Simulation summary

## TaGa₂Al₃ in P4̄m2, #115, on the lattice of HfGa2Al3
LDA (VWN) results
density of states N(E) averaged over approximately EF ± 0.2 eV: 0.425 states/eV per atom

## Sr₄TeSe₃ in R3̄m, #166
TASK results
electron effective mass m*: 0.39 m_e

## BiSb₃S₄Se₂ in Cm, #8
rVV10 results
G_VRH: 21.40 GPa
Hill Young's modulus EH: 53.38 GPa
largest normal-mode wavenumber at the simulation cell's Brillouin-zone center: 249.9 cm-1
Poisson's ratio νH in the Hill approximation: 0.247

## AgInS₂ in R3̄m, #166
GGA-PBEsol results
V/N: 19.2 Å³ per atom
measured: volume = 19.76 Å³/atom (diffraction)